Computed values

Calculations on ScLu2AlO6 (space group P-6m2, No. 187) with MACE-MPA-0+D3(BJ) (machine-learned potential) yield a heat of formation of -3.68 eV/atom. Calculations on ordered InSb0.75P0.25 (space group P-43m, No. 215) with PBE yield a heat of formation of -0.12 eV/atom. With PBEsol, we obtain for Ni2PCl (space group P3m1, No. 156) a heat of formation of -0.18 eV/atom. Experimentally, Si3N4 (P63/m) has a formation enthalpy of -828 kJ/mol (powder, 298.15 K, fluorine combustion calorimetry). With PBE+D3, we obtain for β-Si3N4 (initialized in the P63 phase) (remark: doubtful: it includes the strain energy of another functional's geometry) a heat of formation of -1.09 eV/atom.